DFT results

When Ti$_4$AlN$_3$ MAX phase is calculated with DFT (PBEsol), the theoretical band gap E$_g$ is 0.00 eV. Measurements on it find a band gap of 0 eV (a metal, no gap).
We ran r²SCAN+D3(BJ) on Cd$_3$Br$_4$Cl$_2$ [#2] (-1.2% biaxial strain in the (100) plane) and found that its theoretical band gap E$_g$ is 3.57 eV.
When a 2D form of NbWS$_4$ (+2% uniaxial strain in its plane, at right angles to a shortest lattice vector) is calculated with r2SCAN meta-GGA, the theoretical band gap E$_g$ is 0.00 eV.
We ran DFT (PBEsol) on W6RhPt [P4/mmm] (+2% biaxial strain in the (001) plane) and found that its theoretical band gap E$_g$ is 0.00 eV.
We ran DFT (PBEsol) on ordered Hg$_{0.25}$Zn$_{0.75}$S$_{0.5}$Se$_{0.5}$ [#38] (+2% biaxial strain in the (010) plane) and found that its theoretical band gap E$_g$ is 0.51 eV.
We ran GW (G0W0@LDA) on rutile TiO2 [P42/mnm] and found that its theoretical band gap E$_g$ is 3.19 eV. In experiments on it, the band gap is 3.0 eV (rutile, bulk).
When ZrSSe [P3m1] is calculated with rev-vdW-DF2, the theoretical band gap E$_g$ is 0.46 eV. Experiment gives ZrSSe (P-3m1) a band gap of 1.46 eV (single crystal, n-type, approximate).
When Sc2O2Te [I4/mmm] (on the lattice of Sc2O2Se) is calculated with r2SCAN meta-GGA, the theoretical band gap E$_g$ is 0.35 eV.
When Fe$_6$ZnGa [#10] is calculated with DFT-LDA, the theoretical band gap E$_g$ is 0.00 eV.
When Mg$_2$Cd$_4$Se$_3$Te$_3$ [#156] is calculated with HSE06 hybrid DFT, the theoretical band gap E$_g$ is 1.36 eV.
When BiCuSeO [P4/nmm] is calculated with WC, the theoretical band gap E$_g$ is 0.19 eV. As measured, it has a band gap of 0.82 eV (powder, infrared diffuse reflectance).
When Hg$_2$ZnSTe$_2$ [#156] is calculated with DFT (PBEsol), the theoretical band gap E$_g$ is 0.00 eV.
When ordered Hg$_{0.25}$Zn$_{0.75}$S [#6] (at 3 GPa) is calculated with PBE0@PBE, the theoretical band gap E$_g$ is 3.10 eV.
When Si5Ge3 [P-43m] is calculated with DFT (PBEsol), the theoretical band gap E$_g$ is 0.38 eV.
We ran PBE0 on geikielite (MgTiO3) [R-3] and found that its theoretical band gap E$_g$ is 5.94 eV. Experiment gives it a band gap of 3.7 eV (geikielite).
We ran DFT-LDA on Sr2InTaO6 [C2/m] and found that its theoretical band gap E$_g$ is 3.69 eV. In experiments on Sr2InTaO6 (P21/c), the band gap is 3.84 eV (powder, diffuse reflectance).
When Sr2AlNbO6 [P4/mmm] (+1.6% biaxial strain in the (001) plane, other dimensions held) is calculated with PBE0@PBE, the theoretical band gap E$_g$ is 3.25 eV.
When NbTaC [#160] is calculated with DFT (PBE), the theoretical band gap E$_g$ is 0.00 eV.
We ran HSE06@PBE on aluminum tantalate [#115] and found that its theoretical band gap E$_g$ is 5.10 eV.
We ran HSE06@PBE on gallium(III) sulfide [#9] (on the lattice of Ga2Se3) (remark: doubtful) and found that its theoretical band gap E$_g$ is 2.40 eV. Measurements on unstrained Ga2S3 (α) find a band gap of 3.42 eV (77 K, transmission and reflectivity).
We ran HSE06@PBE on WSTe [#160] and found that its theoretical band gap E$_g$ is 0.89 eV.
When 8H-zinc sulfide [#186] (-3% biaxial strain in the (0001) plane) is calculated with HSE06@PBE, the theoretical band gap E$_g$ is 3.42 eV. When unstrained ZnS (8H, P63mc) is measured, the band gap is 3.83 eV.
When SrTl [#221] (+2.4% biaxial strain in the (001) plane) is calculated with r2SCAN meta-GGA, the theoretical band gap E$_g$ is 0.00 eV.
When ordered GeS$_{0.25}$Se$_{0.75}$ [#6] (-0.8% biaxial strain in the (001) plane) is calculated with HSE06@PBE, the theoretical band gap E$_g$ is 1.18 eV. Experiment gives GeS0.25Se0.75 (alloy, Pnma) a band gap of 1.27 eV (nanostructure, diffuse reflectance).
We ran r2SCAN meta-GGA on VCuO$_4$ [#74] (+2% uniaxial strain along [001]) and found that its theoretical band gap E$_g$ is 0.39 eV.
We ran HSEsol on BaMg$_2$P$_2$ [#164] and found that its theoretical band gap E$_g$ is 1.75 eV.
When AlTaCl8 [P2] is calculated with DFT-LDA, the theoretical band gap E$_g$ is 2.61 eV.
When ordered AlP$_{0.25}$As$_{0.5}$Sb$_{0.25}$ [#25] is calculated with HSE06@PBE, the theoretical band gap E$_g$ is 1.30 eV.
When oldhamite (calcium sulfide) is calculated with HSE06 hybrid DFT, the theoretical band gap E$_g$ is 3.61 eV. As measured, CaS (Fm-3m) has a band gap of 4.4 eV (indirect).
When MgCdZn2O4 [Amm2] is calculated with HSE06@PBE, the theoretical band gap E$_g$ is 2.29 eV.
When Sc3GaN4 [P4/mmm] (+1.2% shear strain between [100] and [001]) is calculated with PBE0, the theoretical band gap E$_g$ is 1.95 eV.
We ran DFT (PBEsol) on CoPt2Si6 [Immm] and found that its theoretical band gap E$_g$ is 0.00 eV.